First-principles data

Cl6ReV [P31m, #157]
functional: DFT-HSE06
E_g^HSE06: 1.53 eV

Na2O6TcW [P21/c, #14]
functional: DFT-HSE06
E_g^HSE06: 1.18 eV

Br3Cs4NiO2 [P21/m, #11]
functional: DFT-HSE06
E_g^HSE06: 3.10 eV

CsFeI4 [Pnma, #62]
functional: DFT-HSE06
E_g^HSE06: 2.25 eV

β-HNiO2
functional: DFT-HSE06
E_g^HSE06: 1.60 eV
measured: HNiO2 (phase not stated): optical gap 1.75 eV (approximate, n-type, charged electrode material, optical absorption)

CdCrNiO4 [Imma, #74]
functional: DFT-HSE06
E_g^HSE06: 0.36 eV

FeO4Ru [Cmmm, #65]
functional: DFT-HSE06
E_g^HSE06: 0.81 eV

K5Cu3Cl9 [I4mm]
functional: DFT-HSE06
E_g^HSE06: 1.13 eV

Br6Ni2Pd [P-31m, #162]
functional: DFT-HSE06
E_g^HSE06: 2.14 eV

MnFe2GeO6 [R3]
functional: DFT-HSE06
E_g^HSE06: 2.48 eV

Cu2O4Zn [Fd-3m, #227]
functional: DFT-HSE06
E_g^HSE06: 1.64 eV

PrMnO3 [Pnma]
functional: DFT-HSE06
remark: 4f levels left out
E_g^HSE06: 1.31 eV
measured: band gap 1.0 eV (perovskite, 30 K, pump-probe reflectance action spectrum)

AgWF8 [P63mc]
functional: DFT-HSE06
E_g^HSE06: 2.64 eV

Li2FeO3 [C2]
functional: DFT-HSE06
E_g^HSE06: 2.15 eV

CrO3Ti [R3c, #161]
functional: DFT-HSE06
E_g^HSE06: 1.62 eV

Lu3NiO6 [Cmc21, #36]
functional: DFT-HSE06
E_g^HSE06: 2.74 eV